Calculated properties

disodium cyanamide (space group No. 12), +2% biaxial strain parallel to (001), zero out-of-plane strain; HSE06; electron effective mass 0.65 m₀
SeOI₂ (space group No. 14), at p = 1 GPa; r²SCAN+D3(BJ); electron effective mass 1.05 m₀
SbGa3Se4Te2 (space group Cm); PBEsol; electron effective mass 0.45 m₀
cubic Ba₂BiTaO₆; revTPSS; electron effective mass 0.69 m₀
ruthenium arsenide RuAs₄ (space group No. 20); LDA (remark: doubtful: the gap is so narrow that the bands may be inverted); electron effective mass 0.35 m₀
potassium lithium uranium oxide K₂Li₄UO₆ (space group No. 164); r²SCAN+D3(BJ)-ATM (remark: doubtful); electron effective mass 6.52 m₀
21R-silicon carbide; GFN1-xTB (tight binding); electron effective mass 0.57 m₀ [experimental value: SiC (alpha, wurtzite, P63mc): electron mass = 0.6 m_e (300 K)]
yttrium indium aluminum nitride YIn₂AlN₄ (space group No. 12); r2SCAN; electron effective mass 0.16 m₀
barium strontium titanium oxide Ba₂SrTi₃O₉ (space group No. 8), sheared by +4.5% between the [001] and [100] axes; PBEsol; electron effective mass 0.80 m₀
SrPbSCl₂ (space group No. 10); HSE06; electron effective mass 0.56 m₀
Li3VO4 (space group P2/c), -3% uniaxial strain along [010]; GLLB-SC; electron effective mass 4.05 m₀
Ti2RuNiBi2 (space group I-42d), -0.8% biaxial strain in the (001) plane; r²SCAN+SOC; electron effective mass 0.96 m₀
Au₂Bi₂ZrO₄Se₂ (space group No. 139); r²SCAN+rVV10 (remark: doubtful); electron effective mass 0.31 m₀
rubidium sodium copper phosphide RbNaCuP (space group No. 11); HSE06; electron effective mass 0.29 m₀
ordered MoSSe₀.₅Te₀.₅ (space group No. 156); r²SCAN+D3(BJ); electron effective mass 0.67 m₀
fcc Ar (space group Fm-3m), -0.8% biaxial strain in the (111) plane; HSE06+D3; electron effective mass 0.60 m₀ [experimental value: unstrained Ar (solid, Fm-3m): electron mass = 0.45 m_e (from Wannier series of methyl iodide impurity, impurity absorption spectra)]
K₂H₂Te (space group No. 15); AM05 (remark: doubtful); electron effective mass 0.48 m₀
scandium indium nitride Sc₄In₃N₇ (space group No. 107); vdW-DF-C09 (remark: doubtful: the gap is so narrow that the bands may be inverted); electron effective mass 0.25 m₀
C₇H₅Bi (space group No. 7); LDA; electron effective mass 0.72 m₀
Pb₂SiTeSe₃ (space group No. 11), at the lattice parameters of Ba₂SiTeSe₃; PBEsol; electron effective mass 0.33 m₀
cubic strontium titanate, sheared by +1.5% between the [001] and [110] axes; HSE06; electron effective mass 0.57 m₀ [experimental value: SrTiO3 (Pm-3m): electron mass = 1.5 mₑ (a cyclotron mass, at a low temperature, by quantum oscillations, on electron-doped single crystals)]
NaAlSiSe₄ (space group No. 82), at the lattice parameters of NaAlSiS₄; HSE06 (remark: doubtful); electron effective mass 0.43 m₀
C₆H₆S₄ (space group No. 4); r²SCAN+D3(BJ); electron effective mass 2.13 m₀
Ge4SSe3 (space group Pm), +2% uniaxial strain along [010]; mBJ; electron effective mass 0.29 m₀
Cd₃STe₂ (space group No. 44), at the lattice parameters of Hg₃STe₂; LDA; electron effective mass 0.05 m₀
barium lead oxide BaPbO₂ (space group No. 123); OFR2; electron effective mass 0.17 m₀
titanium ruthenium iron germanide TiRuFeGe (space group No. 216); r2SCAN (remark: doubtful); electron effective mass 1.28 m₀
C₄H₁₀Cl₂N₁₀Zn (space group No. 15), at p = 4 GPa; HSE06 (remark: doubtful); electron effective mass 8.03 m₀
ScBr₂I (space group No. 12), +1.2% biaxial strain parallel to (001); LDA (remark: doubtful); electron effective mass 1.44 m₀
orthorhombic beryllium silicon nitride, -1.5% biaxial strain parallel to (010), zero out-of-plane strain; HSE06; electron effective mass 0.44 m₀
Sr₂SeI₂ (space group No. 164); r²SCAN+D3(BJ); electron effective mass 0.55 m₀
Pb2ZnWO6 (space group Fm-3m); BLYP; electron effective mass 1.31 m₀